rock salt SrSe | PET-OMAD-S (machine-learned potential) | polycrystalline P-wave velocity: 4.046 km/s | aggregate shear-wave velocity VS: 2.398 km/s | Debye temperature from elastic wave velocities: 255.2 K
BaCaAu4Si4 (Cmmm) | rMS-RPBEl | atomic volume: 20 Å3/atom
Sc3GaAl2N6 (P3m1) | SCAN+rVV10 | theoretical VBM–CBM gap: 3.4 eV
Sr2CdSb2 (Cmc21) | PBEsol | frequency of the lowest Γ-point optical mode (negative values denote imaginary frequencies): 50.98 cm^-1
Sr6AlFeO2 (Fm-3m), -1.5% axial strain in the [111] direction | r2SCAN (remark: doubtful) | frequency of the lowest Γ-point optical mode (negative values denote imaginary frequencies): -33.12 cm^-1
Sc2Ir3Zn (P-3m1) | r2SCAN | ρλ figure of merit for c-axis transport: 12.00 10⁻¹⁶ Ω m²
BaCdCu2P2 (P-3m1), using the BaMgCu2P2 cell parameters | LDA | electronic DOS in a window of about ±0.2 eV centered on the Fermi energy: 0.077 states/eV per atom
Mg2CdZn3Te6 (P3m1), (0001)-plane biaxial strain: +2.4% | GW (G0W0@HSE06) | theoretical direct gap Eg,dir: 2.376 eV
HfTi3Ge2 (I4mm) | LDA | atomic volume: 16 Å3/atom
RuPt2Al4 (R-3m), +1% axial strain in the [0001] direction | r2SCAN | electronic DOS in a window of about ±0.2 eV centered on the Fermi energy: 0.247 states/eV per atom | strain energy: 1.106 meV/atom | longitudinal stress in uniaxial tension (+) or compression (−): 2.355 GPa
Nb3Rh2Pt (P4/mmm) | LDA | electronic DOS in a window of about ±0.2 eV centered on the Fermi energy: 0.856 states/eV per atom
W3TaN4 (Pm) | r2SCAN | theoretical VBM–CBM gap: 0.0 eV
GeO2 (P21/c), on the lattice of TiO2 | PBEsol (remark: doubtful) | static dielectric constant: 45; vs experimental value: unstrained GeO2 (phase not stated): static permittivity 7.44 (in the basal plane, 298 K, infrared)
HfIn2Tl (I-4m2) | HISS | theoretical VBM–CBM gap: 0.0 eV
ZrSnS4 (P-3m1), 1 + 1 superlattice | PET-OMat-S+D3(BJ) (machine-learned potential) | atomic volume: 22 Å3/atom
CaIrCu (Imma) | r2SCAN | intrinsic resistivity at 300 K: 63 μΩ cm
TaTiWSi6 (Fmm2) | HSE06 | electronic DOS in a window of about ±0.2 eV centered on the Fermi energy: 0.194 states/eV per atom
SrZrP2O8 (C2/m) | HISS | theoretical direct gap Eg,dir: 6.860 eV
Sb4Te3 (R-3m), at a pressure of 1.5 GPa | r²SCAN+D3(BJ) | unit-cell parameter a: 4.273 Å | c-axis length: 40.88 Å | crystal density: 6.705 g/cc | average nearest-neighbor distance ⟨dNN⟩: 2.986 Å | average first-shell bond length around the Sb site: 3.010 Å; vs experimental value: Sb4Te3 (laitakarite type, R-3m) at ambient pressure: a = 4.26, c = 41.55 Å
skippenite (Bi2Se2Te) (R-3m), at a pressure of 1.5 GPa | r²SCANh | theoretical VBM–CBM gap: 1.3 eV; vs experimental value: Bi2Se2Te (alloy, R-3m) at ambient pressure: band gap 0.25 eV (ARPES at 10-80 K)
Mg2BeS3 (Cc), strained +3% in shear between [010] and [001] | r2SCAN | frequency of the lowest Γ-point optical mode (negative values denote imaginary frequencies): 100.4 cm^-1 | mean high-frequency relative permittivity: 4.159 | n∞ (orientational average): 2.039
K2NaRhH6 (P-3m1) | r2SCAN | E_f: -0.4 eV atom⁻¹
RhPt5 (C2/m) | HSE06 | frequency of the lowest Γ-point optical mode (negative values denote imaginary frequencies): 59.56 cm^-1
CaF2 (Pnma) | PBEsol | frequency of the lowest Γ-point optical mode (negative values denote imaginary frequencies): 84.72 cm^-1
CsSrCO3F (P-6m2), (11-20)-plane biaxial strain: +1.5% | PBEsol | frequency of the lowest Γ-point optical mode (negative values denote imaginary frequencies): 82.88 cm^-1 | mean high-frequency relative permittivity: 2.579 | n∞ (orientational average): 1.606
SnBi4S7 (P-3m1), -2.4% axial strain in the [11-20] direction | vdW-DF2 | strain energy: 3.464 meV/atom | longitudinal stress in uniaxial tension (+) or compression (−): -1.576 GPa
Na2AcYTeS3 (Pm) | PBEsol | atomic volume: 26 Å3/atom
LaCuZn2 (R3m), using the LaPtZn2 cell parameters | HSE06 | theoretical VBM–CBM gap: 0.0 eV
Zr6CSb (R-3), on the lattice of Ti6CSb | HISS+SOC | electronic DOS in a window of about ±0.2 eV centered on the Fermi energy: 0.562 states/eV per atom
CdZn4S3Te2 (R3m), +1.5% biaxial strain in the (11-20) plane, other dimensions held | r2SCAN (remark: without LO-TO splitting) | ω_max(Γ): 319 cm^-1
TiZr2S2Se4 (C2/m), +0.75% biaxial strain in the (010) plane | rVV10 | atomic volume: 24 Å3/atom
scheelite LuNbO4 (I41/a) | optB88-vdW | theoretical VBM–CBM gap: 3.7 eV